Calculated properties

[GGA-PBEsol] Na6ZnGe2(010) surface in C2/m, thickness t = 10.4 Å: surface energy = 0.4 J/m2
[r²SCAN] rutile (titania) (remark: doubtful: it includes the strain energy of another functional's geometry): energy of formation = -3.4 eV/atom; vs expt.: formation enthalpy -218 kcal/mol (rutile)
[GGA-PBE] Ta6CN2 in P312, neutral C on the N site (C_N) (site 1 of 2), 27-atom supercell, referenced to the pure elements (remark: doubtful: it includes the strain energy of another functional's geometry): defect formation energy = 1.1 eV
[MACE-MPA-0 (machine-learned potential)] Cs2LiVS4 in Fddd: energy of formation = -1.2 eV/atom
[PBE+D3(BJ)] In2Ga2S2TeSe in P31m, neutral Ga vacancy (V_Ga) (site 4 of 4), 24 atoms per supercell (remark: doubtful): net spin moment of the cell = 0.314 μB, largest spin moment on one atom = 0.026 μB
[GGA-PBEsol] HfMo2Si6 in C222: density of states within about 0.2 eV of the Fermi level = 0.284 states/eV per atom
[GGA-PBE] VTaC2 in P4/mmm, neutral C vacancy (Vac_C) (next to 4 Ta and 2 V), 32 atoms per supercell: density of states within about 0.4 eV of the Fermi level = 0.526 states/eV per atom
[GGA-PBEsol] CuAu2 in C2/c, (001) surface, 9.1 Å film: surface energy = 1.1 J/m2
[revPBE] face-centered cubic titanium(001) surface, thickness t = 14.2 Å: work function = 3.9 eV; vs expt.: Ti (P63/mmc): work function 4.1 eV (photoelectric)
[PET-OMAD-S (machine-learned potential)] InAlNSb(11-20) surface in R3m, thickness t = 7.7 Å: surface energy = 0.3 J/m2
[DFT-LDA] CdAl2S4 (cadmium thioaluminate) in I-4, substitutional Mg on the Al site (Mg_Al) (site 1 of 2), 1-in-10 replacement: lattice constant a = 5.418 Å, lattice constant c = 10.22 Å, mean distance from the doped site to its 4 nearest neighbours = 2.411 Å, change in volume per atom = 0.170 %
[GGA-PBEsol] LaRh2B2C in I4/mmm, substitutional Ce on the La site (Ce_La), 1-in-5 replacement: density of states within about 0.4 eV of the Fermi level = 0.470 states/eV per atom
[GGA-PBE] 1T'-molybdenum ditelluride, 2D form, 1 layer thick: work function = 4.5 eV; vs expt.: MoTe2 (1T' (monoclinic), P21/m): work function 4.5 eV (film, UPS)
[GGA-PBE] Ba3P4(010) surface in Fdd2, thickness t = 9.2 Å: ionization energy = 2.8 eV
[GGA-PBEsol] C54 titanium disilicide(100) surface, thickness t = 9.5 Å: work function = 4.0 eV; vs expt.: TiSi2 (Fddd): work function 4 eV
[GGA-PBEsol] B20 cobalt monosilicide in P2_13, neutral H in an interstitial position (H_i), 32 atoms per supercell: largest shift of a host atom = 0.080 Å
[vdW-DF-cx] ordered Mg0.8Zn0.2S(100) surface in C2/m, thickness t = 15.9 Å: ionization energy = 4.9 eV
[r²SCAN] WC-type niobium mononitride, neutral N vacancy (V_N), 36 atoms per supercell: density of states within about 0.4 eV of the Fermi level = 0.223 states/eV per atom
[r2SCAN+SOC] TaSiC2, (11-20) film, about 10 Å thick (on the ordered crystal's own axes): calculated band gap = 0.0 eV
[GGA-PBE] L12 TaCo3 in Pm-3m, (111) surface, 6.3 Å film: calculated band gap = 0.0 eV
[GGA-PBEsol] ordered Mg2Si0.5Ge0.5(11-20) surface in R-3m, thickness t = 4.5 Å: ionization energy = 3.8 eV
[GGA-PBE] Ba2ScTaO6 in P4/mmm, neutral Sc-on-Ba antisite, 30-atom cell, from the pure elements: defect formation energy = 0.5 eV
[GGA-PBEsol] zinc-blende indium(III) nitride(110) surface, thickness t = 7.1 Å: ionization energy = 5.3 eV
[HSE] NbSSe, 2D form: calculated band gap = 0.0 eV